At the GGA-PBEsol level, trigonal CoNiCu2 in P3m1, no. 156 shows a net magnetic moment of 0.57 μB/atom.
According to vdW-DF-C09, a sheet of CrPCl has a net magnetic moment of 0.67 μB/atom.
At the GGA-PBE level, Ni in Fm-3m shows a net magnetic moment of 0.64 μB/atom. In the lab, Ni (Fm-3m) shows a saturation moment per atom of 0.606 μB (at absolute zero).
According to GGA-PBE, cubic TiFeSn in F-43m, no. 216 has a net magnetic moment of 0.51 μB/atom.
At the PW91 level, L10 NiFe shows a net magnetic moment of 1.67 μB/atom. Measurements on Fe0.5Ni0.5 (alloy, Fm-3m) find a saturation moment per atom of 1.69 μB (experimental value quoted from Swartzendruber et al.).
At the DFT-LDA level, a 2D sheet of CoO2 (bilayer, parallel stacking, O over O) shows a net magnetic moment of 0.27 μB/atom.
At the HSE06 hybrid DFT level, trigonal Cd2MnNiO4 in P3m1, no. 156 (superlattice with a 1 + 1 repeat) (remark: not the ground state) shows a net magnetic moment of 0.87 μB/atom.
At the RPBE level, Heusler Co2MnSb in Fm-3m shows a net magnetic moment of 1.48 μB/atom.
According to r2SCAN meta-GGA, MnCoPt2Pd2Ni2 in Pmmm (1 + 1 superlattice) has a net magnetic moment of 1.16 μB/atom.
According to GGA-PBE, orthorhombic CoPtPdNi in Pmmm, no. 47 has a net magnetic moment of 0.86 μB/atom.
At the GGA-PBEsol level, orthorhombic Sc2TaNbRu2Fe2 in Pma2, no. 28 (superlattice with a 2 + 2 repeat) shows a net magnetic moment of 0.03 μB/atom.
According to GGA-PBE, trigonal FeCoPd in P3m1, no. 156 has a net magnetic moment of 1.57 μB/atom.
According to PBE+D3(BJ), a 2D sheet of VS2 has a net magnetic moment of 0.13 μB/atom.
At the GGA-PBEsol level, EuIn2Ge2 in P4mm shows a net magnetic moment of 1.38 μB/atom.
According to DFT-LDA, trigonal BaSrMn2O6 in P-3m1, no. 164 (superlattice with a 2 + 2 repeat) (remark: not the ground state) has a net magnetic moment of 0.59 μB/atom.
At the GGA-PBE level, CoIrNi2Cu4 in Pc (2 + 2 superlattice) shows a net magnetic moment of 0.38 μB/atom.
At the GGA-PBE level, orthorhombic CrMoNi6 in Pmm2, no. 25 (superlattice with a 1 + 1 repeat) shows a net magnetic moment of 0.22 μB/atom.
At the GGA-PBE level, NiAs-type CrTe in P63/mmc, no. 194 shows a net magnetic moment of 1.71 μB/atom. In the lab, it shows a saturation moment per atom of 1.25 μB.
According to PW91, orthorhombic Fe2Co2PdPtNi2 in Pmmm, no. 47 (superlattice with a 2 + 2 repeat) has a net magnetic moment of 1.38 μB/atom.
According to r2SCAN meta-GGA, tetragonal CeYCu4Si2Ge2 in P4mm, no. 99 (superlattice with a 1 + 1 repeat) has a net magnetic moment of 0.05 μB/atom.
According to r2SCAN meta-GGA, hcp Co has a net magnetic moment of 1.74 μB/atom. Measurements on it find a saturation moment per atom of 1.715 μB (extrapolated to 0 K).
According to DFT-LDA, orthorhombic NbVO4 in Cmmm, no. 65 (superlattice with a 1 + 1 repeat) has a net magnetic moment of 0.30 μB/atom.
According to DFT-LDA, NaCuIn2I8 in P3m1 (1 + 1 superlattice) has a net magnetic moment of 0.00 μB/atom.
At the LDA (VWN) level, a 2D sheet of VTe2 (two stacked monolayers, same orientation, tellurium above deeper-lying tellurium) shows a net magnetic moment of 0.00 μB/atom.